Simulation summary

PBEsol gives Cs₂ZnCl₂Br₂ in I4/mmm (on the lattice of Cs2CdCl2Br2) a lowest optical phonon at the zone centre (negative if imaginary) of -99.75 cm⁻¹, a mean electronic relative permittivity of 3.116, a long-wavelength refractive index (mean over directions) of 1.765 and a birefringence (extraordinary less ordinary index) of -0.056. HSE06 predicts that FeCuC₅N₆O in I4mm (remark: without LO-TO splitting) has a highest zone-center phonon of 2334 cm⁻¹. r²SCAN+rVV10 gives ordered Sn₀.₅Ge₀.₅Se₂ in Cmmm a volume of 25.4 Å³ per atom. PET-OMat-S (machine-learned potential) predicts that Al₂WO₆ in P3̄1m (remark: without LO-TO splitting) has a highest zone-center phonon of 831 cm⁻¹. HSE06 predicts that CoGeSTe in Cm has a volume of 19.6 Å³ per atom. r2SCAN predicts that molybdenum dinitride in P6₃/mmc (+2.4% uniaxial strain along [1-100]) has a lattice constant a of 2.963 Å, a lattice constant c of 7.699 Å, a density of 7.142 g/cm³, a mean distance to the nearest neighbour of 1.618 Å, a shortest distance from N to its first shell of neighbours of 1.382 Å and a longest distance from N to its first shell of neighbours of 1.382 Å. LDA predicts that ordered Cd₀.₂₅Zn₀.₇₅S in P4̄m2 has a calculated band gap of 1.65 eV. As measured, Cd0.25Zn0.75S (alloy, P63mc) has a band gap of 3.2 eV (film, optical absorption). rMS-RPBEl predicts that CaYCd₂ in Fm3̄m has a calculated band gap of 0.00 eV. r2SCAN predicts that MoRu₃ in Pm3̄m has a volume of 14.0 Å³ per atom. HSE06 predicts that BaIn₂Sb in P4mm has a calculated band gap of 0.00 eV. r2SCAN gives CaMgRh₂Ge₂ in P3̄m1 a density of states within about 0.2 eV of the Fermi level of 0.533 states/eV per atom, a Drude plasma energy (mean over directions) of 4.800 eV, a Drude plasma energy (in the basal plane) of 5.429 eV, a Drude plasma energy (along c) of 3.190 eV, a resistivity times mean free path, ρλ (mean over directions) of 12.90 10⁻¹⁶ Ω m² and a resistivity times mean free path, ρλ (in the basal plane) of 10.83 10⁻¹⁶ Ω m². r2SCAN gives AgCuCdGeS₄ in I4̄ a lowest optical phonon at the zone centre (negative if imaginary) of 44.53 cm⁻¹, a mean lattice thermal conductivity at 300 K of 1.752 W/(m K), a lattice thermal conductivity across the c axis at 300 K of 1.891 W/(m K), a lattice thermal conductivity along the c axis at 300 K of 1.475 W/(m K) and a mean lattice thermal conductivity at 300 K with a single isotope of each element of 1.761 W/(m K). LAK predicts that Mg₅Li in P6̄2m has a density of states within about 0.2 eV of the Fermi level of 0.296 states/eV per atom. r2SCAN predicts that clinosafflorite (cobalt diarsenide) (-1% uniaxial strain along [010]) (remark: without LO-TO splitting) has a highest zone-center phonon of 328 cm⁻¹. TM gives Pd₃PtS₄ in Fmmm a formation energy of -0.33 eV per atom. CAM-B3LYP predicts that RbBaSrO6I in R3 has a calculated band gap of 7.03 eV. r2SCAN gives gallium tantalate in Cmmm an electron effective mass of 0.66 electron masses. PET-OMAD-S+D3(BJ) (machine-learned potential) gives NaMgBi in F4̄3m (remark: without LO-TO splitting) a highest zone-center phonon of 200 cm⁻¹. r2SCAN predicts that Ni2CuSn in I4/mmm has a lowest optical phonon at the zone centre (negative if imaginary) of 147.5 cm⁻¹. r2SCAN predicts that VPt₅ in P4/mmm has a formation energy of -0.29 eV per atom. PBEsol+DMFT gives Nb₃AlC in Pm3̄m a calculated band gap of 0.00 eV. AM05 predicts that ZrZnCu₄ in F4̄3m has a density of states within about 0.2 eV of the Fermi level of 0.276 states/eV per atom. r2SCAN gives SrAg₂GaZn in Imm2 a formation energy of -0.26 eV per atom. PBEsol predicts that HfSi₃O₈ in Immm has a volume of 9.0 Å³ per atom.